Calculated properties

Calculations on tetragonal MgO4Ti2 in I4/mmm with SevenNet-0 (machine-learned potential) (remark: without LO-TO splitting) yield a highest optical phonon frequency at Γ of 846 cm^-1.
Calculations on monoclinic ordered NaBiS1.5Te0.5 in Cm (-0.8% uniaxial deformation along [100]) with PBE yield a lattice parameter along the a axis of 14.16 Å, a unit cell dimension b of 4.182 Å, a cell parameter along the c axis of 7.267 Å, a theoretical density of 5.380 g cm⁻³, a mean nearest-neighbour (NN) spacing of 2.867 Å and a minimum distance from S to its nearest neighbors of 2.810 Å.
In experiments on ZnO (P63mc), the highest zone-centre phonon is 552 cm⁻¹ (the silent B1 mode, at 10 K, by inelastic neutron scattering, on a single crystal). Calculations on body-centered tetragonal zinc oxide with r²SCAN (remark: without LO-TO splitting) yield a highest optical phonon frequency at Γ of 590 cm^-1.
Calculations on orthorhombic CoCu4IrMoW in Amm2 (+1% biaxial strain in (001), no Poisson relaxation) with PBEsol yield a DOS within ~0.2 eV of EF of 0.969 states/eV per atom, a ΔE vs. the undeformed cell of 3.938 meV atom⁻¹ and an average in-plane normal stress (+ tensile, − compressive) of 5.054 GPa.
With SCAN, we obtain for monoclinic AlAs2Ga2Sb in Cm (+1% equibiaxial strain in (001)) a me* of 0.05 m_0.
Experimentally, Sc (P63/mmc) has a volume of 24.97 Å³/atom (diffraction). Calculations on Sc in R-3m with PET-MAD-S 1.6 (machine-learned potential) yield a volume of 25.3 Å³/atom.
With PBEsol0, we obtain for Hg2STe in P-4m2 (+1.5% uniaxial strain along [001], other dimensions held) a computed band gap of 0.57 eV.
Calculations on Chevrel-phase Mo6S8Sn (-0.8% equibiaxial strain in (10-10)) with PBE (remark: doubtful) yield a DOS within ~0.4 eV of EF of 0.470 states/eV per atom.
Calculations on In3Cu5O4 in C2/m (at 15 GPa) with PBE yield a theoretical density of 7.774 g cm⁻³, a mean nearest-neighbour (NN) spacing of 2.028 Å, a minimum distance from Cu to its nearest neighbors of 1.848 Å, a maximum distance from Cu to its first-shell neighbors of 1.905 Å and a volumetric strain of -27.06 %.
Calculations on tetragonal barium peroxide in I4/mmm with HSE06@PBE yield a computed band gap of 3.90 eV.
Calculations on 1T-tantalum diselenide in P-3m1 (-2% equibiaxial strain in (0001)) with optB88-vdW yield a DOS within ~0.2 eV of EF of 0.527 states/eV per atom, a mean Fermi speed of 5.124 10⁵ m/s, a ΔE vs. the undeformed cell of 7.865 meV atom⁻¹ and an average in-plane normal stress (+ tensile, − compressive) of -3.038 GPa.
With PBE, we obtain for Zr2WGe6 in C222 a computed band gap of 0.00 eV.